Task: estimate the r²SCANh result for monoclinic MgZn<sub>2</sub>Be<sub>2</sub>Se<sub>5</sub> (No. 5).
Answer: formation energy -1.03 eV per atom

Q: What does r²SCAN+U give for orthorhombic MnVO<sub>4</sub> (No. 74)?
A: The formation energy is -2.20 eV per atom.

Q: What does PBE give for orthorhombic MgSeO<sub>4</sub> (magnesium selenate) (No. 63)?
A: The density is 3.63 g/cm³, the energy above competing phases is -64 meV/atom and the cohesive energy is 4.17 eV/atom.

Q: What does r2SCAN give for orthorhombic YCoB<sub>4</sub> (No. 74)?
A: The bulk modulus is 208 GPa.

As measured, LiV2O5 (Cmcm) has a volume of 12.53 Å³/atom (diffraction).
Task: estimate the the learned potential PET-OMATPES, at its own relaxed structure and not DFT's result for tetragonal LiV<sub>2</sub>O<sub>5</sub> (No. 129).
Answer: volume in a learned potential, at its own relaxed structure 13.18 Å³ per atom, formation energy in a learned potential, at its own relaxed structures -2.479 eV per atom and energy above rivals in a learned potential, at its own relaxed structures 58 meV per atom

Q: What does r2SCAN give for hexagonal Mo<sub>2</sub>ZnN (No. 187)?
A: The net magnetic moment is 0.00 μB per atom.

Q: What does r²SCAN+rVV10 give for tetragonal RbCdAs (No. 129)?
A: The net magnetic moment is 0.00 μB per atom.

Q: What does r2SCAN give for orthorhombic Fe<sub>3</sub>Se<sub>5</sub>S (No. 31)?
A: The net magnetic moment is 0.00 μB per atom.

Q: What does r2SCAN give for tetragonal Pt<sub>7</sub>Pb (No. 139)?
A: The formation energy is -0.02 eV per atom.

Q: What does r²SCAN+U give for tetragonal Li<sub>2</sub>CrF<sub>4</sub> (No. 82)?
A: The formation energy is -2.84 eV per atom.

Q: What does r²SCAN+U give for tetragonal MgMn<sub>2</sub>SeF<sub>4</sub> (No. 115)?
A: The formation energy is -2.73 eV per atom.

Q: What does PBE give for trigonal Tb<sub>2</sub>CH<sub>2</sub> (No. 164) (remark: 4f moments left out)?
A: The net magnetic moment is 0.00 μB per atom.

Task: estimate the r2SCAN result for monoclinic CsPb<sub>3</sub>O<sub>6</sub> (No. 8).
Answer: formation energy -1.09 eV per atom

Q: What does PBE give for orthorhombic K<sub>2</sub>HfSe<sub>3</sub> (No. 63)?
A: The density is 4.11 g/cm³ and the cohesive energy is 4.01 eV/atom.

Q: What does r2SCAN give for Ni2FeAl (Fm-3m)?
A: The density is 7.17 g/cm³, the cohesive energy is 4.74 eV/atom and the states at Fermi level is 0.961 per eV per atom.

Task: estimate the r²SCAN, an upper bound result for monoclinic Pb<sub>2</sub>TiTcO<sub>6</sub> (No. 7).
Answer: depth of the polar well 4.0 meV per atom and barrier to reversing the polarisation 4.0 meV per atom